| Crystal | Symmetry | System | Functional | Remark | Calculated E_gap [eV] | experiment |
|---|---|---|---|---|---|---|
| BaAs₂O₄ | R3̄m, #166 | - | HSE06+D3 | - | 3.31 | - |
| C4H10N4O2 | P-1 | - | HSE06+D3 | - | 6.37 | - |
| PbHfS₃ | R3m, #160 | - | sX-LDA | - | 1.01 | - |
| Ca₂PtNi₃P₄ | P4̄m2, #115 | - | HSE06 hybrid DFT | - | 0.00 | - |
| SnO | I4/m, #87 | (100) plane strained biaxially by -1.2% | HSE06 hybrid DFT | - | 1.40 | unstrained SnO (P4/nmm): band gap 0.7 eV |
| HfTi₂Zn₂Al₂ | Cm, #8 | Cm chemical order, 70% hetero-pairs | HSE12s | - | 0.00 | - |
| Mn₂NiMoO₆ | R3, #146 | under 6 GPa pressure | HSE06 hybrid DFT | doubtful | 0.00 | - |
| Ga₂SSe₂ | C2/m, #12 | cell parameters taken from Sc₂SSe₂ | r2SCAN meta-GGA | - | 0.70 | - |
| IrAl₂ | Fm3̄m, #225 | - | HSE12s | - | 0.00 | - |
| CuS | R3m, #160 | - | HSE06 hybrid DFT | - | 0.00 | - |
| phenanthrene (C₁₄H₁₀) | - | under 6 GPa pressure | non-SCC DFTB+LJ (tight binding) | - | 3.15 | - |
| Mn5Si2Al | I4/mmm | on the lattice of Mn5Ga2Al | HISS | - | 0.00 | - |
| BaBi4O6Br2 | I4/mmm | - | rVV10 | - | 0.00 | - |
| antifluorite Rb2O | Fm-3m | - | DSH+SOC | - | 4.36 | - |
| MgZn₂ | C2/c, #15 | (001) plane strained biaxially by +0.5% | WC | - | 0.00 | unstrained MgZn2 (P63/mmc): band gap 0 eV (metallic, no gap) |
| Pb₂Cd₃SnS₆ | P3m1, #156 | - | vdW-DF3-opt1 | - | 0.24 | - |
| HfGa2-type TiAl₂ | - | under 5 GPa pressure | LAK | - | 0.00 | - |
| Co₃PtNi₂ | P2/m, #10 | - | HSE06 hybrid DFT | - | 0.00 | - |
| Co₂CrGaO₆ | R3, #146 | (0001) plane strained biaxially by -0.8% | HSE03 | - | 2.50 | - |
| C₁₂H₁₂S₄ | P2₁/c, #14 | under 8 GPa pressure | DFT-LDA | doubtful: the cell isn't fully relaxed | 0.27 | - |
| Nb₃Zn₂ | I4/mmm, #139 | cell parameters taken from Nb₃Au₂ | HSE06 hybrid DFT | - | 0.00 | - |
| Ru₂CoNiAl₄ | P4/mmm, #123 | P4/mmm chemical order, 100% hetero-pairs | r2SCAN meta-GGA | - | 0.00 | - |
| Zn2GePbAs4 | I-42m | - | HSE06 hybrid DFT | - | 0.00 | - |
| Mg4Ta2Pd3Ir3 | P4/mmm | - | HSE12s | - | 0.00 | - |